Computed values

[r²SCAN+D3(BJ)] W4S7Se in P3m1, neutral W vacancy (site 1 of 4), 48-atom cell (remark: doubtful: the moment doesn't fit the electron count, so bands are partly filled on this k-mesh): computed highest occupied to lowest unoccupied eigenvalue gap = 0.000 eV
[DFT (PBE)] orthorhombic tridymite (silica) in C2221, (110) surface plane, 4.4 Å film: computed direct band gap = 6.263 eV [measured: bulk SiO2 (P42/mnm): optical gap = 8.75 eV (single crystal, 290 K, optical absorption threshold)]
[r2SCAN meta-GGA] Mg3Cd3SeTe5 in P3m1, cadmium-site indium (site 2 of 3), 16.7% In: computed maximum bandgap in the neighbourhood of the Fermi energy = 0.766 eV, computed highest occupied to lowest unoccupied eigenvalue gap = 0.000 eV
[HSE06@PBE] Mg3H2Cl4, (100)-oriented film, about 7 Å thick (on the ordered crystal's own axes): electron affinity (EA) = 2.60 eV
[DFT (PBE)] CaPbTe2 in P4/mmm, neutral tellurium vacancy defect (next to 4 Ca and 2 Pb), 32-atom cell: average displacement of first-nearest-neighbor atoms away from the defect site = 0.019 angstrom, maximum host-atom displacement = 0.159 angstrom
[r2SCAN meta-GGA] HZO (HfZrO4) in I-4m2, neutral zirconium vacancy defect, 30-atom cell: average displacement of first-nearest-neighbor atoms away from the defect site = 0.201 angstrom, maximum host-atom displacement = 0.298 angstrom
[DFT (PBEsol)] Cd2SSe in R-3m, neutral selenium-on-sulfur antisite, 28-atom cell, from the pure elements: energy of formation = 0.18 eV
[LAK] Nb6AlSn in Pm-3: density of electronic states g(E) within roughly 0.4 eV on either side of the Fermi level = 1.101 states/eV per atom
[DFT (PBEsol)] (11-20) α-titanium surface in P63/mmc, 5.9 Å film (remark: doubtful): density of electronic states g(E) within roughly 0.2 eV on either side of the Fermi level = 1.246 states/eV per atom
[DFT (PBEsol)] molybdenum phosphide (MoP) in P-6m2, (11-20) surface plane, 4.9 Å film: density of electronic states g(E) within roughly 0.2 eV on either side of the Fermi level = 0.401 states/eV per atom
[DFT-LDA] (010) Pb3S2Se surface in Immm, 9.0 Å film: electron affinity (EA) = 3.93 eV
[PBE+D3(BJ)] ZrMoS4 in P-6m2: second-order elastic constant C33 = 57.36 GPa, second-order elastic constant C44 = 8.39 GPa, Poisson's ratio (Voigt–Reuss–Hill average) = 0.302
[DFT (PBEsol)] Ga2TeSe, neutral selenium-on-tellurium antisite in a sheet, 36-atom cell: computed maximum bandgap in the neighbourhood of the Fermi energy = 1.369 eV, computed highest occupied to lowest unoccupied eigenvalue gap = 1.369 eV
[HSE06 hybrid DFT] TlI in Fm-3m, (001) surface, 3.6 Å film: ionisation energy = 5.82 eV [measured: TlI (Cmcm): ionisation energy = 5.6 eV (p-type)]
[DFT (PBEsol)] β-ZrSi in Cmcm, (010) surface, 5.0 Å film (remark: doubtful: it includes the strain energy of another functional's geometry): surface energy γ = 1.95 J m⁻²
[MS2] Ti4Nb3Al9 in P4/mmm, neutral aluminum-on-titanium antisite (site 2 of 3), 32-atom cell, from the pure elements (remark: doubtful: it includes the strain energy of another functional's geometry): energy of formation = 0.06 eV
[DFT (PBEsol)] PtIrPd2Ge2Si2 in Pm: density of electronic states g(E) within roughly 0.4 eV on either side of the Fermi level = 0.250 states/eV per atom, energy relative to the composition-weighted average of PtPd3Ge2Si2 and PtIr3Ge2Si2 in their Pm forms = -11.36 meV atom⁻¹
[DFT (PBEsol)] Hf2ScN3 in Immm: mean Sc–neighbor distance (6 nearest neighbors) = 2.247 angstrom
[DFT (PBE)] TiNbP2 in Imm2: lowest Γ-point phonon frequency excluding acoustic modes (imaginary reported as negative) = 173.4 cm⁻¹
[DFT-LDA] (10-10) Al5GaN6 surface in P31m, 9.4 Å film: ionisation energy = 6.09 eV
[DFT (PBE)] (110) rock-salt lanthanum arsenide surface in Fm-3m, 11.0 Å film: density of electronic states g(E) within roughly 0.2 eV on either side of the Fermi level = 0.343 states/eV per atom
[PBE+D3(BJ)] In2NP in P3m1, (11-20) surface, 7.6 Å film (remark: doubtful: it includes the strain energy of another functional's geometry): surface energy γ = 0.63 J m⁻²
[DFT (PBE)] rutile (titanium dioxide), (100) surface plane, 9.3 Å film: electron affinity (EA) = 5.28 eV [measured: TiO2 (rutile, P42/mnm): electron affinity = 4 eV (single crystal, vacuum-reduced n-type, derived using Au work function 4.9 eV, Au Schottky barrier height)]
[DFT (PBE)] (101) NbNiSi surface in P42/mmc, 6.6 Å film: average nearest-neighbor distance = 2.373 angstrom, slab thickness between the outermost nuclei = 4.921 angstrom, minimum atomic pair distance r_min = 2.297 angstrom